Calculated properties

LC-ωPBE predicts that Cd3HgGe2Te8 (space group C2) (remark: doubtful: it includes the strain energy of another functional's geometry) has an energy relative to the composition-weighted average of Hg2GeTe4 and Cd2GeTe4 in their I-42m forms of 0.464 meV atom⁻¹.
mBEEF predicts that Sr3Sn2GeF18 (space group Immm) (remark: doubtful: it includes the strain energy of another functional's geometry) has an E_form of -3.30 eV atom⁻¹.
BEEF-vdW predicts that the (1 1 0) surface plane of RuRh4Al5 (space group P4/mmm) (8.4 Å thick layer) (remark: doubtful: it includes the strain energy of another functional's geometry) has a surface energy of 2.10 J/m².
HISS gives the neutral point defect V_{Si} (site 1 of 5) in ordered RuGe0.125Si0.875 (space group P4/mmm) (simulation box of 32 atoms) a D(E) averaged from about 0.4 eV below to about 0.4 eV above E_F of 0.150 states/eV per atom.
DFT (r2SCAN) predicts that the point defect Mg_{Ti} in Ti2ZnN (space group P6_3/mmc) (1-in-16 replacement) has a substitution energy E_sub of 1.63 eV.
hybrid DFT (HSE06) gives the point defect Sr_{Ba} in BaCuGe3 (space group I4mm) (1-in-5 replacement) a substitution energy E_sub of 0.21 eV.
DFT (r2SCAN) predicts that TiNbAl (space group P6_3/mmc) has an E_form of -0.38 eV atom⁻¹.
SOGGA gives a (110) film of TiCo2Si (about 8 Å thick, with Ni for the outermost Co) a D(E) averaged from about 0.2 eV below to about 0.2 eV above E_F of 0.759 states/eV per atom and a spin polarization near the Fermi level of 12.20 %.
DFT (r2SCAN) predicts that Ta substituting for Lu in LuCo2Ge2 (space group I4/mmm) (1 in 5) has a D(E) averaged from about 0.4 eV below to about 0.4 eV above E_F of 0.554 states/eV per atom.
r2SCAN+rVV10 gives the (1 0 0) surface plane of Cu2Ru3O8 (space group C2/m) (4.7 Å thick layer) (remark: doubtful) a work function φ of 5.41 eV.
DFT (r2SCAN) gives K2SiF2Br2Cl2 (space group Fmmm) (remark: doubtful) a directional harmonic mean hole mass ⟨1/m_h*⟩⁻¹ of 1.247 m_e.
MGGAC gives WRu6Al5 (space group Cmmm) a D(E) averaged from about 0.4 eV below to about 0.4 eV above E_F of 0.463 states/eV per atom.
PET-OMat-S (machine-learned potential) predicts that Sn substituting for In (site 1 of 5) in In5Al2Sb7 (space group Cm) (1 in 15) has a substitution energy E_sub of 0.44 eV.
DFT (r2SCAN) predicts that Pd4Au5 (space group Immm) has a cell length a of 2.875 angstrom, a cell length b of 8.571 angstrom, a c of 11.92 angstrom, a density ρ of 15.95 g/cc, a nearest-neighbor distance averaged over all atoms of 2.806 angstrom and a minimum atomic pair distance r_min of 2.793 angstrom.
DFT-PBEsol gives Ni2Ag2Cu2Al9 (space group P3m1) a D(E) averaged from about 0.4 eV below to about 0.4 eV above E_F of 0.236 states/eV per atom.
SevenNet-0 (machine-learned potential) predicts that the (1 0 0) surface plane of K2TiF5 (space group Immm) (6.0 Å thick layer) has a surface energy of 0.38 J/m².
DFT (r2SCAN) gives the (010) surface of FeAuSb4 (space group P21/c) (6.4 Å film) (remark: doubtful: it includes the strain energy of another functional's geometry) a surface energy of 0.56 J/m².
HISS+SOC gives Mg2HgZnS4 (space group I-42m) an electron effective mass of 0.24 m_e.
DFT (r2SCAN) predicts that BaCuBi (space group I4_1md) has a mean atomic volume of 30.8 Å³ per atom. Experiment gives BaCuBi (P63/mmc) a volume of 30.43 Å³/atom (diffraction).
BEEF-vdW predicts that the (0 0 1) surface plane of ZrNb2Mo2 (space group Cmcm) (9.3 Å thick layer) has a D(E) averaged from about 0.2 eV below to about 0.2 eV above E_F of 1.188 states/eV per atom.
HSEsol predicts that PdAu6Cu (space group P4/mmm) has a D(E) averaged from about 0.4 eV below to about 0.4 eV above E_F of 0.246 states/eV per atom.
DFT (r2SCAN) gives the (11-20) surface of Ga4AlPSb4 (space group R3m) (4.2 Å film) a nearest-neighbor distance averaged over all atoms of 2.512 angstrom, a vertical distance between the film's topmost and bottommost nuclei of 2.855 angstrom and a minimum atomic pair distance r_min of 2.287 angstrom.
DFT-PBEsol gives the point defect Au_{Pd} in orthorhombic TiPd martensite (1-in-16 replacement) a D(E) averaged from about 0.4 eV below to about 0.4 eV above E_F of 1.168 states/eV per atom.
r2SCAN+rVV10 gives Au substituting for Te (site 3 of 3) in alpha-As2Te3 (space group C2/m) (1 in 18) a substitution energy E_sub of 1.26 eV.